DFT results

When Tl₂AgI₃ (R3̄) is calculated with PBE, the volume is 37 Å³ per atom. In the lab, it shows a volume of 34.87 Å³/atom (diffraction).
We ran r2SCAN on Cu2ZnGeSe4 (Pc) and found that its calculated bandgap is 0.4 eV. When Cu2ZnGeSe4 (phase not stated) is measured, the band gap is 1.63 eV (direct).
We ran r2SCAN on Be₂GaAsTe₂ (P3m1) and found that its volume is 23 Å³ per atom.
We ran vdW-DF3-opt2 on TaTcO4Cl4 (Cmm2) (no spin) and found that its formation energy per atom is -1.6 eV atom⁻¹.
We ran PBE on NaCu₃TiS₄ (P4̄3m) and found that its density is 3.57 g/cm3, its decomposition energy ΔEd (compound minus competing phases) is -38 meV/atom and its cohesive energy is 4.06 eV atom⁻¹.
When BaCo2(PO4)2·H2O (C2) is calculated with r2SCAN+U, the density is 4.09 g/cm3 and the decomposition energy ΔEd (compound minus competing phases) is 6 meV/atom.
When BaSr2Te4 (Immm) is calculated with r2SCAN+rVV10, the calculated bandgap is 1.4 eV.
We ran r2SCAN on BAsS3 (P213) and found that its volume is 31 Å³ per atom.
When Cs₃Sb (Pm3̄m) is calculated with r2SCAN, the magnetic moment per atom is 0.0 μ_B/atom.
We ran HSE06 on KMo₂OF₅ (I222) and found that its calculated minimum direct band gap is 3.16 eV.
When CaMg₅N₄ (R3m) is calculated with r2SCAN, the density is 2.80 g/cm3 and the cohesive energy is 3.86 eV atom⁻¹.
We ran PBE on LiGaI3 (P21/m) and found that its magnetic moment per atom is 0.0 μ_B/atom.
We ran HSEsol on Ge3SeS5 (Cc) and found that its formation energy per atom is -0.4 eV atom⁻¹.
We ran r2SCAN on Ca₂AuN (Cmcm) and found that its volume is 20 Å³ per atom. When Ca2AuN (Cmcm) is measured, the volume is 19.89 Å³/atom (diffraction).
We ran HSE06 on Cs₃Cu₃As₂ (R3̄m) and found that its magnetic moment per atom is 0.0 μ_B/atom.
When LaNi₃B (Imma) is calculated with r2SCAN, the volume is 14 Å³ per atom.
When CuAsCl (P3̄m1) is calculated with r2SCAN+rVV10, the formation energy per atom is -0.5 eV atom⁻¹.
When LiF (R3m) is calculated with r2SCAN, the calculated bandgap is 10.1 eV. In the lab, LiF (Fm-3m) shows a band gap of 13.6 eV (direct).
We ran r2SCAN on Be5Si5C6N2 (P3m1) and found that its density is 3.04 g/cm3, its decomposition energy ΔEd (compound minus competing phases) is 96 meV/atom and its cohesive energy is 5.88 eV atom⁻¹.
We ran r2SCAN+U on Al₂UO₆ (P3̄1m) and found that its magnetic moment per atom is 0.0 μ_B/atom.
When BaGaSiH (P3̄m1) is calculated with a fit to the RPA's screening (on r2SCAN's bands), the inverse screening length μ is 1.20 Å⁻¹.
When Sr₂SiS₄ (P2₁/m) is calculated with HSE06, the calculated minimum direct band gap is 4.16 eV. When it is measured, the optical gap is 4.35 eV (roughly, the onset of absorption, at an unstated temperature, by diffuse reflectance, on a powder).
We ran r2SCAN+rVV10 on TiF₄ (P2₁/m) (ISPIN = 1) and found that its density is 3.01 g/cm3 and its cohesive energy is 5.34 eV atom⁻¹. As measured, TiF4 (Pnma) has a density of 2.798 g/cm³ (293.7 K) and a cohesive energy of 5.06 eV per atom (heats of formation).
We ran HSE06 on La₂BiTeI (R3m) and found that its calculated bandgap is 1.4 eV.